Computed values

With r2SCAN, we obtain for Ti3VMn2C in P4/mmm a calculated density of 5.53 g/cm³, a decomposition energy ΔEd (compound minus competing phases) of 61 meV atom⁻¹, an atomization energy per atom of 5.05 eV per atom and a DOS at the Fermi level of 0.58 per eV per atom.

Calculations on Mn3ReN4 in P-43m, #215 with r2SCAN yield a calculated density of 7.02 g/cm³, a decomposition energy ΔEd (compound minus competing phases) of 36 meV atom⁻¹, an atomization energy per atom of 4.97 eV per atom and a DOS at the Fermi level of 0.28 per eV per atom.

With r2SCAN, we obtain for TiRu3B2 in P-62m a mean atomic volume of 11.3 Å³ per atom.

Calculations on Ag2SiO3 in Cmc21, #36 with r2SCAN yield a magnetic moment per atom of 0.00 μB/atom.

Calculations on LaCr3As3 in Pnma with r2SCAN+rVV10 yield a ΔEf of -0.59 eV per atom.

With r2SCAN, we obtain for Sr2MoO5 in P21/c a calculated density of 4.28 g/cm³, a decomposition energy ΔEd (compound minus competing phases) of 70 meV atom⁻¹ and an atomization energy per atom of 5.69 eV per atom.

With r2SCAN, we obtain for Ga2HfTaN5 in Pna21 a magnetic moment per atom of 0.00 μB/atom.

With r2SCAN, we obtain for Ba2WPN5 in P21/m a mean atomic volume of 18.9 Å³ per atom.

Calculations on Tb2FeNiSi2 in Pmn21, #31 with r2SCAN yield a transport spin polarization for the optimal current direction of 1 %, a maximum altermagnetic splitting ΔE_max of 0.32 eV, an average altermagnetic spin splitting of 0.031 eV and an E(lowest non-altermagnetic order) − E(lowest altermagnetic order) of 9.1 meV per magnetic atom.

With r2SCAN+rVV10, we obtain for Cr2Se2S in P21/m a bulk modulus of 61 GPa.

With r2SCAN, we obtain for Mn22CuB6 in Fm-3m a calculated density of 6.96 g/cm³, an atomization energy per atom of 4.03 eV per atom and a DOS at the Fermi level of 0.555 per eV per atom.

With PBEsol+DMFT at 600 K with a fixed double counting, paramagnetic, we obtain for CrFe3B3 in Pnma, #62 (double counting: fixed, bands: pbesol, kelvin: 600) a DMFT-calculated electronic gap of the paramagnet of 0.0 eV, a m*/m_band (DMFT) of 2.89, a DMFT electronic specific heat coefficient per formula unit of 97.3 mJ/(mol K²), a long-lived local magnetic moment (DMFT) of 1.38 μB and an instantaneous local moment (DFT+DMFT) of 2.12 μB.

Calculations on Y8C3N in R-3m with r2SCAN+rVV10 yield a calculated density of 4.71 g/cm³, a decomposition energy ΔEd (compound minus competing phases) of 12 meV atom⁻¹, an atomization energy per atom of 5.87 eV per atom and a DOS at the Fermi level of 0.50 per eV per atom.

With r2SCAN+U+rVV10, we obtain for CuSe2O5 in C2/c, #15 a ΔEf of -0.85 eV per atom.

Calculations on LiMnCrS3 in R3c, #161 with HSE06 yield a theoretical minimum vertical gap between the valence and conduction bands of 1.35 eV.

Calculations on V2WO8 in Cm, #8 with r2SCAN yield an average voltage vs. Li down to 0.05 V of 1.32 V, a specific capacity Q for Li at potentials ≥ 0.05 V of 1037 mAh/g and a volume expansion on discharge to 0.05 V vs. Li metal of 64 %.

With r2SCAN+U, we obtain for Cu3MgGe4O12 in Pmma, #51 a bulk modulus of 55 GPa.

Calculations on Fe10AlB3 in Fm-3m, #225 with PBEsol+DMFT at 600 K with a fixed double counting yield a magnetic-ion share of the DMFT DOS at the gap edge where that share is smaller (0 if gapless or if a wide band sets the gap) of 0.00 %.

Calculations on the TaMn6Pd (013) surface in Amm2, #38 with r2SCAN yield a surface energy per unit area of 1.95 J m-2.

With r2SCAN, we obtain for SrCoPdAs2 in I-4m2, #119 a mean atomic volume of 19.7 Å³ per atom.

With r2SCAN, we obtain for Ca2(BO3)F in Pnma, #62 a calculated density of 2.93 g/cm³, a decomposition energy ΔEd (compound minus competing phases) of -2 meV atom⁻¹ and an atomization energy per atom of 6.21 eV per atom.

Measurements on Cr2Se3 (γ) find a formation enthalpy of -246.7 kJ/mol, or -0.5114 eV/atom (298.15 K, from Gibbs energy at 453 K and calorimetric entropies, electrochemical cell). With r2SCAN+rVV10, we obtain for Cr2Se3 in R-3c, #167 a ΔEf of -0.82 eV per atom.

Calculations on Mo3CrRh11Pt in Amm2, #38 with PBEsol yield a ΔEf of -0.24 eV per atom.

Calculations on Sn3SbAs in P3m1, #156 with r2SCAN+rVV10 yield a calculated density of 6.82 g/cm³, a decomposition energy ΔEd (compound minus competing phases) of 34 meV atom⁻¹, an atomization energy per atom of 3.26 eV per atom and a DOS at the Fermi level of 0.35 per eV per atom.

With r2SCAN, we obtain for YMo2N5 in P21/c, #14 a theoretical band gap Eg of 1.75 eV.

Calculations on Nb2Fe3Zn in P63/mmc, #194 (double counting: fixed, bands: r2scan, kelvin: 600) with r2SCAN+DMFT at 600 K with a fixed double counting yield a magnetic-ion share of the DMFT DOS at the gap edge where that share is smaller (0 if gapless or if a wide band sets the gap) of 0.00 %.

Measurements on La2CuO4 (Cmce) find a volume of 13.63 Å³/atom (diffraction). Calculations on La2CuO4 in Cmce with r2SCAN yield a mean atomic volume of 13.6 Å³ per atom.

Calculations on Ga2Ge7 in R-3m with PBEsol yield a calculated density of 5.31 g/cm³ and a DOS at the Fermi level of 0.06 per eV per atom.

Calculations on Rb2CdOF2 in Immm, #71 with HSE06 yield a theoretical band gap Eg of 2.66 eV.

Calculations on BeGa2O4 in Fd-3m, #227 with r2SCAN yield a magnetic moment per atom of 0.00 μB/atom.

With HSE06, we obtain for V5Tc5O24 in C2 a ΔEf of -1.95 eV per atom.

With r2SCAN, we obtain for AlTiTaN4 in Imma a theoretical minimum vertical gap between the valence and conduction bands of 0.44 eV.